DFT results

| formula | symmetry | case | theory | result | experiment |
|---|---|---|---|---|---|
| breithauptite (nickel antimonide) | P63/mmc, #194 | - | DFT (PBEsol) | average volume per atom 16.8 Å³ per atom | volume = 17.28 Å³/atom (diffraction) |
| trigonal Rb2LiIrBr6 | P-3m1, #164 | - | DD-PBE0 | calculated minimum direct band gap 4.336 eV | - |
| rhombohedral Ti2PtNiGe2 | R3m, #160 | -2% strain applied along the [0001] axis | DD-r²SCANH | calculated minimum direct band gap 1.599 eV | - |
| tetragonal GdSc4 | I4/mmm, #139 | - | HISS | calculated energy band gap 0.00 eV | - |
| CaGaH5 | P21 | +1% biaxial strain in the (001) plane | DFT (PBEsol) | calculated minimum direct band gap 2.609 eV | - |
| monoclinic B3PAsSb | Cm, #8 | - | hybrid DFT (HSE06) | calculated minimum direct band gap 1.722 eV | - |
| tetragonal WPtCu | P4/nmm, #129 | biaxially strained by +2% in the (110) plane, cell otherwise fixed | hybrid DFT (HSE06) | calculated energy band gap 0.00 eV | - |
| tetragonal NiRh3Zr8 | P422, #89 | - | hybrid DFT (HSE06) | formation enthalpy -0.56 eV/atom | - |